YAlO3 (yttrium orthoaluminate) in R-3c, rhombohedral by HSE => computed smallest direct gap 6.793 eV
AgCeSb2 in P4/nmm, tetragonal by SevenNet-l3i5 (machine-learned potential) => volume 25.5 Å³ per atom [observed: volume 25.53 Å³/atom (diffraction)]
ordered GaTe0.25Se0.375S0.375 in P3m1, trigonal by MACE-MPA-0+D3(BJ) (machine-learned potential) => shear modulus (Hill average) 19.48 GPa, Young's modulus (Hill average) 49.04 GPa, elastic constant C11 73.33 GPa, elastic constant C12 21.66 GPa, elastic constant C13 16.06 GPa, elastic constant C33 54.69 GPa
SrTiO3 (strontium titanate) in R3m, rhombohedral by GGA-PBEsol (remark: doubtful: it includes the strain energy of another functional's geometry) => energy relative to the Pm-3m structure 0.29 meV/atom